First-principles data

At the r2SCAN level, Y12Ni6Cd in Im-3, No. 204 shows a density of 5.54 g/cm3, an energy above the convex hull of competing phases of 1 meV atom⁻¹, a cohesion energy of 4.42 eV/atom and a density of states at the Fermi level of 1.02 per eV per atom. At the r2SCAN level, the (210) surface of CaAuCd in Pnma shows a surface energy γ of 0.71 J m-2. According to r2SCAN, Ti4TaIr in C2/m, No. 12 has a density of 9.59 g/cm3, an energy above the convex hull of competing phases of 20 meV atom⁻¹, a cohesion energy of 6.03 eV/atom and a density of states at the Fermi level of 1.08 per eV per atom. At the r2SCAN level, the (110) surface of spinel Cu2GeO4 in I41/amd shows a VBM depth below vacuum of 6.87 eV. According to a search for hops corrected in HSE06 (with a learned potential, which alone relaxed some or all structures), YAG (YAG) has a HSE06-calculated migration energy Em of Cu_i along the easiest route of 0.412 eV. According to r2SCAN, the ZrTi2Ge (010) surface in Cmcm, No. 63 has a r2SCAN-calculated fluorine adsorption energy ΔE_F of -2.476 eV. According to r2SCAN+rVV10, SrCaTiNbO6 in F-43m, No. 216 has a heat of formation of -3.30 eV/atom. At the r2SCAN level, SrGa2O4 (strontium gallate) in P21/c, No. 14 shows an electronic contribution to the dielectric constant from r2SCAN of 3.17. According to an optimally tuned hybrid (PBE-based, with a spin-orbit correction), Ag2MgGeO4 in I-4, No. 82 has a calculated difference between the minimum direct gap and the fundamental gap with the optimally tuned hybrid functional of 0.22 eV. At the r2SCAN level, the ZrZn2Sn (221) surface in P4/mmm, No. 123 shows a surface energy γ of 1.14 J m-2. According to r2SCAN, the MgPd5Te (001) surface in P4/mmm, No. 123 has a surface energy γ of 1.04 J m-2. According to r2SCAN+rVV10, CdIn2S4 in I-4 has a bulk elastic modulus of 35 GPa. Experimentally, CdIn2S4 (Fd-3m) has a bulk modulus of 78 GPa (powder, high-pressure X-ray diffraction).